DFT results

orthorhombic TiBaO3 (space group C222_1) was studied in rigid-ion Morse (force field) (remark: doubtful), where its mean atomic volume equals 13 Å³/atom. As measured, TiBaO3 (R3m) has a volume of 12.84 Å³/atom (diffraction).

AgO (space group P42/mmc) (+0.8% biaxial strain in the (001) plane) was studied in DFT-PBEsol (remark: without LO-TO splitting), where its ω_max(Γ) equals 473 cm-1.

Within RPBE, hexagonal Laves phase Fe2Hf is found to have a density of states within about 0.4 eV of the Fermi energy of 0.736 states/eV per atom, a spin polarization around the Fermi energy of -6.02 % and a highest spin magnetic moment among all atomic sites of 1.951 μ_B.

Within DFT-r2SCAN, monoclinic ordered AgGa0.5Al0.5O2 (space group Pc) is found to have a hole effective mass m_h* harmonically averaged over directions of 3.402 m₀.

Within PBE+U, trirutile CoSb2O6 is found to have a highest spin magnetic moment among all atomic sites of 2.730 μ_B. In experiments on it, the ordered moment is 3.3 μB (powder, for Co, neutron diffraction).

Within DFT-r2SCAN, Pr2CoTiO6 (space group Fm-3m) (remark: doubtful: it includes the strain energy of another functional's geometry) is found to have a formation energy per atom of -3.0 eV per atom.

antifluorite Li2Se (space group Fm-3m) was studied in GW (G0W0@PBE), where its calculated band gap equals 4.5 eV.

monoclinic CaBrCl (space group P2/m) was studied in PBE+D3(BJ), where its mean atomic volume equals 30 Å³/atom.